First-principles data

MoIr (space group R$\bar{3}$m, no. 166) / rSCAN / mean atomic volume 14.9 Å³/atom; vs experiment: MoIr (Pmma): volume = 14.64 Å³/atom (diffraction)